DFT results

rhombohedral CoB2SnO6 [R-3] / HSEsol / calculated largest spacing between adjacent energy levels near the Fermi level 4.248 eV / calculated occupied-unoccupied gap 4.248 eV / largest atomic spin magnetic moment 2.726 Bohr magnetons
monoclinic Pb2SrO2Cl2 [C2/m], neutral lead vacancy, 28-atom supercell / r²SCAN+rVV10 / calculated largest spacing between adjacent energy levels near the Fermi level 1.946 eV / calculated occupied-unoccupied gap 1.010 eV
MgCd2ZnS4 [I-4], neutral Zn-on-Cd antisite (site 2 of 2), 32-atom cell / RS-DDH / calculated largest spacing between adjacent energy levels near the Fermi level 3.104 eV / calculated occupied-unoccupied gap 3.104 eV
orthorhombic ordered Sn0.5Ge0.5N [Ima2], antimony-for-tin substitution, 1 out of 8 / HSE06 / calculated largest spacing between adjacent energy levels near the Fermi level 0.862 eV / calculated occupied-unoccupied gap 0.000 eV
Mg2In3GaO8 [R-3m], neutral Mg-on-In antisite, 56-atom cell / DSH / calculated largest spacing between adjacent energy levels near the Fermi level 3.470 eV / total spin moment ms of the cell 1 Bohr magnetons / largest atomic spin magnetic moment 0.194 Bohr magnetons
monoclinic Sn4S6SeTe [Cm], neutral sulfur vacancy (site 4 of 4), 24-atom supercell / RS-DDH / calculated largest spacing between adjacent energy levels near the Fermi level 0.736 eV / calculated occupied-unoccupied gap 0.736 eV
tetradymite-type Sb2SeTe2, lutetium-for-antimony substitution, 1 out of 14 / r²SCANh (remark: doubtful) / calculated largest spacing between adjacent energy levels near the Fermi level 0.867 eV / calculated occupied-unoccupied gap 0.867 eV; vs measured: undoped Sb2SeTe2 (R-3m): band gap 0.34 eV (296 K, optical transmission)
rhombohedral Fe3B7O13Cl (Fe-Cl boracite) [R3c], neutral boron vacancy (site 3 of 3), 48-atom supercell / B1WC / calculated largest spacing between adjacent energy levels near the Fermi level 1.277 eV / calculated occupied-unoccupied gap 0.935 eV / total spin moment ms of the cell 27 Bohr magnetons / largest atomic spin magnetic moment 4.055 Bohr magnetons
Zr2TiPdTe8, neutral Ti-on-Zr antisite (site 1 of 2) in a sheet, 36-atom cell / HSEsol / calculated largest spacing between adjacent energy levels near the Fermi level 0.203 eV / calculated occupied-unoccupied gap 0.203 eV
In4Al2P3As3 [P3m1], Fe substituting for Al (site 1 of 2), 1 in 8 / MGGAC (remark: doubtful) / calculated largest spacing between adjacent energy levels near the Fermi level 0.582 eV
tetragonal AlIn2PSb2 [I-4m2], germanium-for-aluminum substitution, 1 out of 5 / MGGAC / calculated largest spacing between adjacent energy levels near the Fermi level 0.949 eV / calculated occupied-unoccupied gap 0.000 eV
triclinic Li4TeO5 [P-1] / HISS / calculated largest spacing between adjacent energy levels near the Fermi level 6.072 eV / calculated occupied-unoccupied gap 6.072 eV
monoclinic AgLaCaSe3 [P2_1/m], tellurium-for-selenium substitution (next to 1 Ag), 1 out of 12 / LDA / calculated largest spacing between adjacent energy levels near the Fermi level 0.674 eV / calculated occupied-unoccupied gap 0.674 eV
LaInO3 [P21/m] / HSE06 / calculated largest spacing between adjacent energy levels near the Fermi level 3.865 eV / calculated occupied-unoccupied gap 3.865 eV
beta-magnesium molybdate [C2/m], manganese-for-molybdenum substitution (site 2 of 2), 1 out of 4 / LDA+SOC / calculated largest spacing between adjacent energy levels near the Fermi level 1.656 eV / calculated occupied-unoccupied gap 0.000 eV; vs measured: MgMoO4 (C2/m): optical gap 4.97 eV (the energy at which the edge's Urbach tails converge, from 100 to 500 K, by optical absorption, on a single crystal)
trigonal CrMgRbF6 [P312], manganese-for-chromium substitution, 1 out of 6 / PBE0-1/3 (remark: doubtful) / calculated largest spacing between adjacent energy levels near the Fermi level 5.616 eV
YZnAsO [R-3m], neutral As vacancy, 32-atom cell / r²SCAN / calculated largest spacing between adjacent energy levels near the Fermi level 0.269 eV; vs measured: undoped YZnAsO (P4/nmm): band gap 1.9 eV (optical)
trigonal Ga3P2As [P3m1], germanium-for-gallium substitution (site 4 of 6), 1 out of 18 / r²SCAN+D3(BJ) / calculated largest spacing between adjacent energy levels near the Fermi level 0.850 eV / calculated occupied-unoccupied gap 0.000 eV
chalcopyrite cadmium silicon diphosphide, antimony-for-phosphorus substitution, 1 out of 16 / r²SCAN+D3(BJ)-ATM+SOC / calculated largest spacing between adjacent energy levels near the Fermi level 1.465 eV / calculated occupied-unoccupied gap 1.465 eV; vs measured: undoped CdSiP2 (chalcopyrite, I-42d): band gap 2.2 eV (298 K)
orthorhombic Ti2PbCaO6 [Amm2], neutral antisite titanium on the calcium sublattice, 40-atom supercell / HSE06 (remark: doubtful: the moment doesn't fit the electron count, so bands are partly filled on this k-mesh) / calculated largest spacing between adjacent energy levels near the Fermi level 1.868 eV / calculated occupied-unoccupied gap 0.000 eV / total spin moment ms of the cell 1 Bohr magnetons / largest atomic spin magnetic moment 0.795 Bohr magnetons
NaBeP [P-6m2], Au substituting for Be, 1 in 12 / TASK / calculated largest spacing between adjacent energy levels near the Fermi level 1.274 eV / calculated occupied-unoccupied gap 0.000 eV
monoclinic Cd5B3O9Cl [Cm] / M08-HX / calculated largest spacing between adjacent energy levels near the Fermi level 6.576 eV / calculated occupied-unoccupied gap 6.576 eV
tetragonal LiNaS [P4/nmm], lead-for-sodium substitution, x_Pb = 6.25% / HSE06 / calculated largest spacing between adjacent energy levels near the Fermi level 2.163 eV / calculated occupied-unoccupied gap 1.155 eV / total spin moment ms of the cell 1 Bohr magnetons / largest atomic spin magnetic moment 0.315 Bohr magnetons
orthorhombic GaCuPdO4 [Imma], cobalt-for-palladium substitution, 1 out of 4 / HSE06 / calculated largest spacing between adjacent energy levels near the Fermi level 0.336 eV / calculated occupied-unoccupied gap 0.336 eV / total spin moment ms of the cell 1 Bohr magnetons / largest atomic spin magnetic moment 0.471 Bohr magnetons
rhombohedral Bi2Se3 [R-3m], Sc substituting for Bi, 1 in 14 / RS-DDH / calculated largest spacing between adjacent energy levels near the Fermi level 0.997 eV / calculated occupied-unoccupied gap 0.997 eV; vs measured: undoped Bi2Se3 (trigonal layered, R-3m): band gap 0.2 eV (optical measurement)
monoclinic LaKSiSe4 [P2_1], neutral antisite selenium on the silicon sublattice, 28-atom supercell / TASK / calculated largest spacing between adjacent energy levels near the Fermi level 1.678 eV / calculated occupied-unoccupied gap 1.678 eV
orthorhombic ordered In0.5Al0.5P [Pmm2] / HSE06 / calculated largest spacing between adjacent energy levels near the Fermi level 2.192 eV / calculated occupied-unoccupied gap 2.192 eV; vs measured: In0.5Al0.5P (alloy, F-43m): smallest direct gap 2.61 eV (film, 6e+17 carriers per cm³, p-type cladding layer in laser structure, photoreflectance)
orthorhombic SrCsCO3F [Amm2], lanthanum-for-strontium substitution, 1 out of 4 / HSE06 (remark: doubtful: the moment doesn't fit the electron count, so bands are partly filled on this k-mesh) / calculated largest spacing between adjacent energy levels near the Fermi level 6.067 eV / calculated occupied-unoccupied gap 0.000 eV / total spin moment ms of the cell 0.750 Bohr magnetons / largest atomic spin magnetic moment 0.328 Bohr magnetons
orthorhombic PbO (plumbous oxide) [P2_12_12_1], antimony-for-lead substitution (site 2 of 2), 1 out of 16 / HSE06 / calculated largest spacing between adjacent energy levels near the Fermi level 2.795 eV / calculated occupied-unoccupied gap 0.000 eV; vs measured: undoped PbO (phase not stated): band gap 1.9 eV (298 K)
Ba4BiI5 [Immm], neutral I vacancy (6-fold site), 30-atom cell / DD-RSH-CAM (remark: doubtful) / calculated largest spacing between adjacent energy levels near the Fermi level 1.174 eV
hexagonal Sr5As3H [P6_3/mcm], sulfur-for-arsenic substitution, 1 out of 12 / HSE06 / calculated largest spacing between adjacent energy levels near the Fermi level 1.399 eV / calculated occupied-unoccupied gap 0.000 eV
antifluorite magnesium methanide, palladium-for-magnesium substitution, 1 out of 32 / HSE06 (remark: doubtful: the run may have ended in a false, metastable or unconverged electronic or spin state) / calculated largest spacing between adjacent energy levels near the Fermi level 1.207 eV / calculated occupied-unoccupied gap 0.000 eV / total spin moment ms of the cell 0.249 Bohr magnetons / largest atomic spin magnetic moment 0.072 Bohr magnetons